Calculated properties

Pd2AuSn2 (space group P3m1, trigonal); hybrid DFT (HSE06); formation energy: -0.49 eV per atom
Pb2HfZrO6 (space group P1, triclinic), under 3 GPa; DFT-PBEsol; lattice constant a: 4.110 Å; lattice constant b: 5.779 Å; lattice constant c: 5.835 Å; density: 9.345 g/cm³; mean distance to the nearest neighbour: 2.115 Å; shortest distance from Zr to its first shell of neighbours: 2.002 Å
Ba2GeSiN4 (space group I-4, tetragonal); PET-OMAD-S+D3(BJ) (machine-learned potential) (remark: without LO-TO splitting); highest zone-center phonon frequency: 877 cm⁻¹
CsCuCl2 (space group R-3m, rhombohedral); hybrid DFT (HSE06); calculated band gap: 4.77 eV
N (elemental nitrogen) (space group C2/c, monoclinic), -2% strain applied along the [001] axis; r2SCAN+D3(BJ); volume: 19.9 Å³ per atom
TlSbBr6 (space group C2/m); PET-MAD-S 1.6 (machine-learned potential) (remark: doubtful: it relaxed to a cell whose proportions differ from the given one's by over 8%); volume: 37.0 Å³ per atom
β-cobalt(II) pyroarsenate (space group C2/m, monoclinic), under 15 GPa; hybrid DFT (HSE06); net magnetic moment: 0.55 μB per atom
Sr2CdBi2 (space group Cmc21), on the lattice of Sr2CdSb2; DFT-PBEsol; lowest optical phonon at the zone centre (negative if imaginary): 36.89 cm⁻¹
wurtzite zinc monosulfide, -1.6% strain applied along the [11-20] axis; DD-RSH-CAM; calculated band gap: 3.97 eV [measured: unstrained ZnS (2H, P63mc): band gap = 3.91 eV (2 K, gap at Gamma)]
CsRbGeBr4 (space group I4mm, tetragonal), (110) biaxial strain, ε = +1%; DFT (r2SCAN); volume: 38.4 Å³ per atom
In4Al3Sb4As3 (space group R3m, rhombohedral); MACE-MPA-0 (machine-learned potential); shear modulus (Hill average): 19.43 GPa; Young's modulus (Hill average): 51.13 GPa; elastic constant C11: 75.54 GPa; elastic constant C12: 31.16 GPa; elastic constant C13: 28.61 GPa; elastic constant C33: 89.52 GPa
SnGe5Si2 (space group Cmm2, orthorhombic); DFT (LDA) (remark: without LO-TO splitting); highest zone-center phonon frequency: 388 cm⁻¹
CsLaSSe (space group R3m, rhombohedral); PBEsol+D3(BJ); volume: 31.9 Å³ per atom
Cd4S3Se (space group Pmm2, orthorhombic); DFT (r2SCAN); static dielectric constant: 9.4
CuGeF6 (space group P-1, triclinic), -1.5% (001) biaxial strain, out-of-plane dimension fixed; SevenNet-0 (machine-learned potential) (remark: without LO-TO splitting); highest zone-center phonon frequency: 588 cm⁻¹
Zr2Sn3S4Se6 (space group P3m1, trigonal); rev-vdW-DF2; formation energy: -0.82 eV per atom
TaNb3C4 (space group Pm-3m, cubic); SevenNet-0 (machine-learned potential); longitudinal speed of sound in a polycrystal: 7.232 km/s; transverse speed of sound in a polycrystal: 3.830 km/s; elastic Debye temperature: 566.6 K
Na2HgSiSe4 (space group I-42m, tetragonal); DFT (r2SCAN); density: 4.349 g/cm³; mean distance to the nearest neighbour: 2.471 Å; lattice constant a: 5.811 Å; lattice constant c: 13.36 Å; mean distance from Na to its 4 nearest neighbours: 2.829 Å
K2CdBr2Cl2 (space group C2/m, monoclinic), -2.25% (001) biaxial strain, out-of-plane dimension fixed; DFT (r2SCAN); energy relative to the unstrained cell: 4.324 meV/atom; mean in-plane stress, positive in tension: -1.056 GPa
PbAt2 (space group P63mc), +2.4% uniaxial strain along [11-20], other dimensions held; r2SCAN+SOC; calculated smallest direct gap: 0.690 eV
HgWO4 (mercuric tungstate) (space group I41/a, tetragonal); DFT (r2SCAN); mean electron effective mass: 0.58 electron masses
In5Ga2P5As2 (space group R3m, rhombohedral); r2SCAN+D3(BJ)-ATM; volume: 24.6 Å³ per atom
MgHg3RhNi (space group C2/m, monoclinic), under 12 GPa; r2SCAN+rVV10; volume: 17.8 Å³ per atom
CsSnH (space group P21/m, monoclinic); DFT (r2SCAN); volume: 34.4 Å³ per atom
YRh2B2C (space group I4/mmm); DFT (r2SCAN); formation energy: -0.70 eV per atom
In2Al2N3P (space group Cm), +1.5% uniaxial strain along [001], other dimensions held; DFT (r2SCAN); mean distance to the nearest neighbour: 2.028 Å; shortest distance from P to its first shell of neighbours: 2.280 Å; longest distance from P to its first shell of neighbours: 2.421 Å
Zr3Ti3Te4 (space group Amm2, orthorhombic); DFT (LDA) (remark: doubtful: it includes the strain energy of another functional's geometry); energy of mixing from Zr3Te2 and Ti3Te2 in the I4/mmm structure: 39.18 meV/atom
MgScInAl (space group Pmmm, orthorhombic); r2SCAN+D3(BJ)-ATM; formation energy: -0.40 eV per atom
PdAl2 (space group Fm-3m, cubic), (001) biaxial strain, ε = +1.2%; LAK; volume: 17.8 Å³ per atom
GeIn4STe6 (space group P-3m1, trigonal); r2SCAN+rVV10; formation energy: -0.34 eV per atom
Rb2SnCl6 (rubidium hexachlorostannate(IV)) (space group P-3m1, trigonal); DFT (r2SCAN); volume: 29.3 Å³ per atom [measured: Rb2SnCl6 (Fm-3m): volume = 28.94 Å³/atom (diffraction)]
MgZn3O4 (space group R-3m, rhombohedral), under 4 GPa; DFT (r2SCAN); lattice constant a: 2.991 Å; lattice constant c: 29.28 Å; density: 6.249 g/cm³; mean distance to the nearest neighbour: 2.107 Å; shortest distance from Zn to its first shell of neighbours: 2.121 Å; longest distance from Zn to its first shell of neighbours: 2.130 Å